Task: estimate the PBE+U result for MnSe2O6 [No. 14].
Answer: lattice constant a 5.159 Å, lattice constant b 6.918 Å, lattice constant c 9.004 Å and β of the conventional cell 124.3 °
When it is measured, a = 5.061, b = 6.66 Å (single crystal, single-crystal X-ray diffraction, on the paper's own axes).

Q: What does GFN1-xTB (tight binding) give for W2MoSnS8 [No. 187] (remark: doubtful: it relaxed to a cell whose proportions differ from the given one's by over 8%)?
A: The volume is 17 Å³ per atom.

Task: estimate the PBE+D3(BJ) result for Hg3S2Te [C2] (P1 order with 27% unlike pairs).
Answer: energy relative to the C2 order with 27% unlike pairs 0.000 meV/atom

Task: estimate the r2SCAN result for ScGaO3 [No. 12].
Answer: formation energy -2.9 eV per atom

Task: estimate the PBE result for Ga2AlSb3 [I-4m2].
Answer: elastic constant C33 73.66 GPa, elastic constant C44 36.19 GPa, Poisson's ratio (Hill average) 0.241, Vickers hardness (empirical estimate) 4.403 GPa, longitudinal speed of sound in a polycrystal 4.173 km/s and transverse speed of sound in a polycrystal 2.437 km/s

Q: What does PBE+SOC give for hcp Sc [P63/mmc]?
A: The theoretical band gap is 0.0 eV.
Experimentally, it has a band gap of 0 eV (a metal, no gap).

Task: estimate the PBE result for a free-standing 2D crystal of InSbSe3 (remark: doubtful).
Answer: ionization energy 5.4 eV

Task: estimate the rev-vdW-DF2 result for ZrTi3O8 [No. 115] (-3.6% biaxial strain in the (110) plane, other dimensions held).
Answer: electron effective mass 0.58 electron masses

Task: estimate the LDA+SOC result for TaWS4 [No. 187].
Answer: theoretical band gap 0.0 eV

Q: What does PET-MAD-S 1.6 (machine-learned potential) give for Ba3WS6 [No. 225] (at 3 GPa)?
A: The volume is 28 Å³ per atom.

Q: What does LDA give for BaMn2As2 [No. 139] (-1% biaxial strain in the (001) plane)?
A: The magnetic moment is 0.0 μB per atom.

Q: What does PBE give for CaTaPd4P4 [No. 12]?
A: The density of states within about 0.2 eV of the Fermi level is 0.255 states/eV per atom.

Task: estimate the TPSS result for RuNbO4 [Cmmm] (remark: doubtful: it includes the strain energy of another functional's geometry).
Answer: formation energy -1.7 eV per atom

Task: estimate the SevenNet-l3i5 (machine-learned potential) result for LaAlNb2O8 [No. 5] (remark: without LO-TO splitting).
Answer: highest zone-center phonon 749 cm⁻¹

Q: What does HSE06@PBE give for Li6MgI8 [No. 225]?
A: The theoretical smallest direct gap is 4.396 eV.

Task: estimate the PET-OMat-S (machine-learned potential) result for Pb4SnSe5 [No. 139] (-3% biaxial strain in the (001) plane).
Answer: energy relative to the unstrained cell 22.43 meV/atom and mean in-plane stress, positive in tension -4.410 GPa